## RbNiCl₃ in P6₃/mmc
optB88-vdW results
remark: not the ground state
volume: 24.2 Å³ per atom
lab value: volume 24.74 Å³/atom (diffraction)

## TiNiGe in Pnma
DFT (r2SCAN) results
volume: 13.7 Å³ per atom

## Ta₂NbSi₆ in C222
DFT (PBE) results
volume: 14.7 Å³ per atom

## Ni2MnFe in P4/mmm
DFT (PBE) results
volume: 11.8 Å³ per atom